| Compound | Symmetry | System | Theory | Calculated bandgap energy [eV] | experiment |
|---|---|---|---|---|---|
| barium zirconium tin oxide (Ba2ZrSnO6) | Fm-3m, no. 225 | +0.75% strain applied along the [111] axis | RPBE | 3.7 | unstrained BaZr0.5Sn0.5O3 (alloy, Pm-3m): band gap = 4.2 eV (UV-vis diffuse reflectance at room temperature) |